Computed values

When the (10-14) surface of β-MoB2 (R-3m) is calculated with r2SCAN meta-GGA, the surface energy is 2.40 J/m2.

We ran r2SCAN meta-GGA on NbK5O5 (Pbcm) and found that its lattice thermal conductivity in its best direction at 300 K by the Boltzmann equation in r2SCAN is 1.12 W/(m K).

We ran PBE0 on hexagonal zinc metatitanate and found that its formation energy is -2.55 eV/atom. When it is measured, the formation enthalpy is -2.681 eV/atom (298 K).

When Sc2NiGa8 (P4/mmm) is calculated with r2SCAN meta-GGA, the bulk modulus is 93 GPa.

We ran r2SCAN meta-GGA on titanium monoboride (Pnma) and found that its phonon-limited resistivity at 300 K along the best direction in r2SCAN, with any correction for spin-orbit coupling is 9.67 μΩ cm.

We ran r2SCAN meta-GGA on Sc4GaS3 (R-3m) and found that its shear modulus is 52 GPa and its Young's modulus is 132 GPa.

We ran TASK on InMg2AgS4 (Cm) and found that its calculated excess of the least direct gap over the band gap in TASK is 0.03 eV.

When In3Ir2 (P-3m1) is calculated with r2SCAN meta-GGA, the root-mean-square Fermi velocity is 5.87 10⁵ m/s, the plasma frequency along a is 5.90 eV, the plasma frequency along b is 5.90 eV and the plasma frequency along c is 4.14 eV.

We ran HSE06 hybrid DFT on calcium-ferrite-type Co2CaO4 and found that its calculated least direct gap is 3.55 eV.

We ran Boltzmann equation in r²SCAN on thortveitite-type scandium pyrosilicate and found that its share of the lattice thermal conductivity that is tunnelling between modes at 300 K by the Boltzmann equation in r2SCAN is 4.23 %, its ratio of the best direction's lattice thermal conductivity to the worst's at 300 K by the Boltzmann equation in r2SCAN is 1.24, its lattice thermal conductivity in its worst direction at 300 K by the Boltzmann equation in r2SCAN is 8.82 W/(m K), its mean width of the phonons, as a share of their frequency, at 300 K by the Boltzmann equation in r2SCAN is 1.73 %, its mean lattice thermal conductivity at 300 K by the Boltzmann equation in r2SCAN is 9.78 W/(m K) and its mean lattice thermal conductivity in r2SCAN at 300 K in grains of 20 nm is 4.28 W/(m K). As measured, Sc2Si2O7 (C2/m) has a thermal conductivity of 9.3 W/(m K) (polycrystal, 295 K, steady-state thermoreflectance).

We ran r2SCAN meta-GGA on a (10-12)-oriented surface of GaPd3Lu2 (P-3m1) and found that its work function is 3.75 eV.

We ran Ziman's formula (on r²SCAN's electron-phonon coupling, with PBEsol's spin-orbit correction) on PbLa3N (Pm-3m) and found that its rise of the phonon-limited resistivity with temperature at 300 K in r2SCAN, with any correction for spin-orbit coupling is 0.356 % per K.

We ran r2SCAN meta-GGA on CsCl-type CaPd (Pm-3m) and found that its density is 5.65 g/cm³, its energy above competing phases is 11 meV/atom, its cohesive energy is 3.75 eV/atom and its states at Fermi level is 0.325 per eV per atom.

We ran r2SCAN meta-GGA on the (10-11) surface of NiTiF6 (R-3) and found that its surface energy is 0.58 J/m2.

When milotaite (PdSbSe) is calculated with r²SCAN, with independent particles, the film's extinction coefficient k at 365 nm is 3.09 and the film's refractive index n at 365 nm is 2.31.

We ran r²SCAN+rVV10 on ordered Sr0.5Ca0.5Zn (Pmc21) and found that its formation energy is -0.20 eV/atom.